First-principles data

| formula | symmetry | system | theory | remark | result | experimental value |
|---|---|---|---|---|---|---|
| scandium tungsten oxide ScWO₄ | Pnc2 | element: W | PBEsol+U+V | - | average linear-response Hubbard U 4.05 eV; average metal–ligand intersite Hubbard V from linear response 1.08 eV; fraction of d character at the top of the valence band in PBEsol+U+V 58 % | - |
| cesium gold telluride CsAu₃Te₂ | R3m | - | HSE06 | - | magnetization M 0.00 μB/atom | - |
| K₂FeIO₆ | P3̄1c | - | r²SCAN | - | magnetization M 0.00 μB/atom | - |
| cesium hafnium iodide Cs₂HfI₆ | Fm3̄m | - | Slack's formula on r2SCAN+rVV10's elastic constants | - | phonon thermal conductivity at room temperature (Slack model) 0.7 W/(m·K) | - |
| RbCaAs | P4/nmm | - | G0W0 with the Wannier-Mott model (from r2SCAN) | with the Wannier-Mott model standing in for that equation, estimated for the indirect exciton, with the direct one at 2.55 eV | theoretical optical gap E_opt from G_0W_0 plus the Bethe-Salpeter equation 2.39 eV | - |
| ordered Hg₀.₅Cd₀.₂₅Zn₀.₂₅Te | I4̄2m | - | r2SCAN with spin-orbit coupling | - | overall uniaxial spin fraction at the conduction band minimum in r²SCAN 50 %; valence-band-edge valley splitting calculated with r²SCAN 0.000 meV | - |
| magnesium manganese phosphide MgMn₂P₂ | P2₁/m | - | r2SCAN+rVV10 | - | magnetization M 0.00 μB/atom | - |
| wurtzite BeO | - | - | a switching path (energies and Berry phases in r2SCAN) | - | intrinsic ferroelectric switching field E_sw 81.9 MV/cm | - |
| Sc3Ti2Sn3 | P63/mcm | - | PBE | - | magnetization M 0.00 μB/atom | - |
| lithium silicide Li₅Si₂ | R3̄m | - | PBE | - | magnetization M 0.00 μB/atom | - |
| manganese tin sulfide Mn₂SnS₄ | I4̄2m | - | PBEsol | - | theoretical band gap E_g 0.77 eV | - |
| Heusler Ni2MnSn | Fm-3m | - | r2SCAN+rVV10 | - | rigidity modulus 48 GPa; Young's modulus of elasticity 131 GPa | - |
| potassium palladium chloride K₂PdCl₆ | I4/m | - | PBE | - | atomic volume 27.7 A^3/atom | K2PdCl6 (Fm-3m): volume 24.86 Å³/atom (diffraction) |
| yttrium manganese oxide Y₂Mn₆O₉ | C2/m | - | r²SCAN | - | maximum local magnetic moment 4.10 Bohr magnetons; saturation magnetisation μ_0M_s 0.00 T; energy of the lowest non-ferromagnetic order relative to the ferromagnetic state -97 meV per magnetic atom | - |
| barium chromium osmium oxide Ba₂CrOsO₆ | Fm3̄m | double counting: following, kelvin: 600 | PBEsol+DMFT at 600 K | - | proportion of states on the magnetic ions at the poorer edge of the DMFT band gap, defined as 0 if the gap is absent or set by a broad band 0.0 % | - |
| monoclinic ScOF | - | - | r2SCANh | - | formation energy per atom -4.12 eV atom⁻¹ | - |
| BaCoN | P42/mmc | - | r²SCAN | - | theoretical density 6.15 g/cc; cohesive energy 4.31 eV atom⁻¹; Fermi-level density of states 0.339 per eV per atom | - |
| sodium cobalt oxide Na₂CoO₃ | Fddd | - | r2SCAN+U | - | magnetization M 0.00 μB/atom | - |
| CsCl-type NiBe | - | - | the RPA on formation and cohesion (on PBEsol's orbitals) | - | random-phase-approximation (RPA) formation energy -0.44 eV atom⁻¹ | - |
| potassium manganese chromium telluride KMnCrTe₂ | I4̄m2 | - | r²SCAN | - | theoretical density 4.61 g/cc; energy relative to the most stable decomposition products 21 meV per atom; cohesive energy 3.17 eV atom⁻¹ | - |
| TiVSe4 | P2/m | - | r²SCAN | - | formation energy per atom -1.06 eV atom⁻¹ | - |
| LaSbOSe₂ | P2₁/c | - | r²SCAN | - | magnetization M 0.00 μB/atom | - |
| lutetium zirconium oxide Lu₂Zr₅O₁₃ | P1 | - | r²SCAN | - | formation energy per atom -3.74 eV atom⁻¹ | - |
| BeCN₂ | I4̄3m | - | PBE | - | theoretical band gap E_g 4.58 eV | - |